PBE+D3(BJ) gives SnPbBr6 [R3] a lowest Γ-point phonon frequency excluding acoustic modes (imaginary reported as negative) of 28.36 cm-1, a mean high-frequency relative permittivity of 4.617 and a directionally averaged long-wavelength refractive index of 2.149. CHGNet 0.3.0 (machine-learned potential) gives AgHf2 [I4/mmm] (+3% biaxial strain in the (001) plane, other dimensions held) (remark: doubtful: it relaxed to a cell whose proportions differ from the given one's by over 8%) a strain energy of 24.77 meV per atom and a mean biaxial stress (tension positive) of 5.862 GPa. PBEsol gives Al7GaN8 [P3m1] a computed band gap of 3.39 eV. PET-OMat-S (machine-learned potential) predicts that SnAuIn3 [Cm] (remark: doubtful) has a ΔEf of -0.07 eV per atom. PBE+U gives MnMgC2O6 [R-3] a cell parameter a of 4.761 angstrom and a c of 15.52 angstrom. PBEsol predicts that ZrHfGe2O8 [Amm2] has a cell volume per atom of 10.5 Å³ per atom. SevenNet-0 (machine-learned potential) predicts that RhPtCoRu [P4mm] has a lowest Γ-point phonon frequency excluding acoustic modes (imaginary reported as negative) of 38.40 cm-1. PBE predicts that MnZrGe [Pnma] has a magnetic moment of 0.00 μB per atom. LDA predicts that SiSn [R3m] has a near-Fermi-level density of states (DOS, window half-width ≈ 0.2 eV) of 0.102 states/eV per atom. r2SCAN gives W2GeSi3 [Amm2] a near-Fermi-level density of states (DOS, window half-width ≈ 0.2 eV) of 0.082 states/eV per atom. PBE predicts that LiNaO [P63/mmc] has a mh* (harmonic average over directions) of 1.446 m0. PBE+D3(BJ) gives B4NPAs2 [Pmm2] (remark: doubtful: the k-mesh, or the interpolation on it, may be too coarse) a cell parameter a of 3.128 angstrom, a c of 5.462 angstrom, a shortest P nearest-neighbour distance of 1.766 angstrom and a longest P–neighbour distance in the first coordination sphere of 1.781 angstrom. PBE predicts that TiZrBa2O6 [P4/mmm] has a cell volume per atom of 14.1 Å³ per atom. rSCAN gives Sr2NbTiO6 [P4/mmm] a near-Fermi-level density of states (DOS, window half-width ≈ 0.2 eV) of 0.198 states/eV per atom. PBEsol gives sinoite (disilicon dinitride oxide) (-1% biaxial strain in the (100) plane) a longest Si–neighbour distance in the first coordination sphere of 1.729 angstrom and a strain component in the direction normal to (100) of 0.373 %. PBE+U predicts that Ni2SrGe2O8 [P-3c1] has a ΔEf of -1.81 eV per atom. r2SCAN predicts that aluminum (Al) [Fm-3m] (+2% biaxial strain in the (001) plane) (remark: doubtful) has a strain energy of 8.319 meV per atom. PET-OMat-S (machine-learned potential) predicts that VBiMgO5 [P21/c] (+1.6% biaxial strain in the (001) plane) has a cell volume per atom of 14.9 Å³ per atom. PBEsol gives Pd5CuP2As2 [Fmm2] (-1.2% biaxial strain in the (010) plane) a cell volume per atom of 17.2 Å³ per atom. As measured, unstrained NbC (Fm-3m) has a volume of 11.16 Å³/atom (diffraction). PET-OMat-S (machine-learned potential) gives niobium carbide (NbC) [F-43m] (+0.75% uniaxial strain along [111]) a cell volume per atom of 14.4 Å³ per atom. Experiment gives unstrained GeTe (rhombohedral, R3m) a highest zone-centre phonon of 122 cm⁻¹ (A1 mode, Raman). PBEsol gives alpha-germanium telluride [R3m] (+1.6% biaxial strain in the (11-20) plane) (remark: without LO-TO splitting) a highest Γ-point phonon frequency of 129 cm-1. PBE gives zinc-blende SiGe a B0 of 75 GPa. PBE+D3 gives NaAlO2 [R-3m] a computed band gap of 1.83 eV. PBE gives RuTiCa2O6 [P4/mmm] (on the lattice of Sr2TiRuO6) (remark: doubtful) a maximum local spin moment of 0.494 μB. rev-vdW-DF2 gives Ge2SnC3 [P3m1] a mass density of 6.008 g/cm³, an average nearest-neighbor distance of 1.936 angstrom, a cell parameter a of 2.966 angstrom, a c of 10.88 angstrom and an average distance from the Sn site to its first coordination shell of 2.321 angstrom. r2SCAN gives GaAlP2 [Cm] (-1.2% uniaxial strain along [010]) a cell volume per atom of 20.2 Å³ per atom. r2SCAN+D4 gives InGaS2 [R3m] a mh* (harmonic average over directions) of 0.351 m0. PBEsol gives Ni7Co2Fe3 [P-4m2] (-1.2% biaxial strain in the (001) plane) a magnetic moment of 1.31 μB per atom. PBE predicts that GaAlAsSb [R3m] (+0.8% biaxial strain in the (0001) plane) has a computed band gap of 0.22 eV. PBE predicts that Hf2BiKO6 [Amm2] has a mass density of 8.083 g/cm³, an average nearest-neighbor distance of 2.146 angstrom, a cell parameter a of 8.303 angstrom, a b-axis lattice constant of 5.812 angstrom, a c of 5.969 angstrom and an average distance from the Bi site to its first coordination shell of 2.182 angstrom. MACE-MPA-0 (machine-learned potential) predicts that CuInO [P4322] has a ΔEf of -0.56 eV per atom. rVV10 predicts that Al4TeSeS2 [P3m1] (at 3 GPa) (remark: without LO-TO splitting) has a highest Γ-point phonon frequency of 466 cm-1.